DFT results

1. intermetallic RuCuCo in P3m1: PET-OMat-S (machine-learned potential) bulk modulus 186 GPa
2. ZrScGa4 in P6/mmm: PET-OMAD-S (machine-learned potential) elastic constant C44 73.51 GPa, Poisson's ratio (Hill average) 0.272, longitudinal speed of sound in a polycrystal 4.917 km/s, transverse speed of sound in a polycrystal 2.754 km/s, elastic Debye temperature 355.1 K
3. Pb2Bi2Te5 in P-3m1: rev-vdW-DF2 theoretical band gap 0.00 eV
4. intermetallic CoPt3 in I4/mmm: MS-PBEl (remark: doubtful: it includes the strain energy of another functional's geometry) energy of formation -0.14 eV/atom
5. Ti2MoSe2Te4 in P3m1, on the lattice of W2MoSe2Te4: HSE06 hybrid DFT theoretical band gap 0.00 eV
6. C6H4BCl3N2Se in C2/m: r2SCAN+D3(BJ)+SOC volume 14.2 Å³/atom; vs measured: volume 14.43 Å³/atom (296 K, diffraction)
7. ilmenite-type magnesium metagermanate, uniaxial strain ε = -1% along [0001]: DFT (PBEsol) mean electron mass 0.33 m_e
8. C22H4F8O2 in P-1, at 6 GPa: HSE06+D3(BJ) volume 8.8 Å³/atom; vs measured: C22H4F8O2 (P-1) at ambient pressure: volume 11.08 Å³/atom (296 K, diffraction)
9. C10H22MgN4O16P4 in P-1, under 4 GPa: r2SCAN+D3(BJ) (remark: doubtful) mean electron mass 6.68 m_e
10. intermetallic Rh5Co in P2/m, parallel spin alignment: DFT (PBEsol) (remark: doubtful) net moment 0.34 μB/atom
11. intermetallic MgPd4Zn2Ga in Cmmm, under 4 GPa: BEEF-vdW density of states within about 0.4 eV of the Fermi level 0.311 states/eV per atom
12. tetragonal CaTiO3 in I4/mcm, -1.5% uniaxial strain along [110]: HSE06 hybrid DFT theoretical band gap 3.89 eV; vs measured: unstrained CaTiO3 (orthorhombic perovskite, Pnma): band gap 3.5 eV
13. W2VS4Se2 in P3m1, spins ferromagnetic: r2SCAN+D3(BJ) largest spin moment on one atom 1.024 μB
14. tin(II) oxalate in C2/c, (001)-plane biaxial strain: -1.5%: HSE06 hybrid DFT theoretical band gap 3.70 eV
15. RbBaTeF in P4/nmm: LMBJ mean electron mass 0.66 m_e
16. CsAgO (cesium silver oxide) in I4/mmm: HSE06 hybrid DFT bulk modulus 23 GPa
17. C3H3IN2O3 in P2_1/m: r2SCAN+D3(BJ) theoretical band gap 3.01 eV
18. BeCdHgSe3 (beryllium cadmium mercury selenide) in P3m1, (0001)-plane biaxial strain: +0.5%: DFT (PBEsol) energy relative to the unstrained cell 0.258 meV/atom, mean in-plane stress, positive in tension 0.413 GPa
19. BiCrI6 (bismuth chromium iodide) in C2: rVV10 (remark: without LO-TO splitting) top optical phonon 209 cm-1
20. selenium dioxide in Pmc2_1, (010)-plane biaxial strain: -2%: DSH theoretical band gap 6.61 eV
21. C2HgN2O2 in Cmce: HSE06+D3 lattice constant a 5.570 Å, lattice constant b 10.56 Å, lattice constant c 7.647 Å, density 4.204 g/cm³, mean distance to the nearest neighbour 1.301 Å, shortest distance from Hg to its first shell of neighbours 2.021 Å; vs measured: a = 5.47, b = 10.376, c = 7.7 Å (295 K, X-ray diffraction, on the paper's own axes), density 4.42 g/cm³ (fulminate)
22. intermetallic Ta4VCr5 in P4/mmm: DFT (PBEsol) volume 13.9 Å³/atom
23. NaTi2Cl6 (sodium titanium chloride) in P-31m: DFT (PBEsol) (remark: doubtful: it relaxed to a cell whose proportions differ from the given one's by over 8%; without LO-TO splitting) top optical phonon 348 cm-1
24. ZrMo2O8 in P-3m1, at 6 GPa: SCAN+rVV10 (remark: doubtful) mean electron mass 0.87 m_e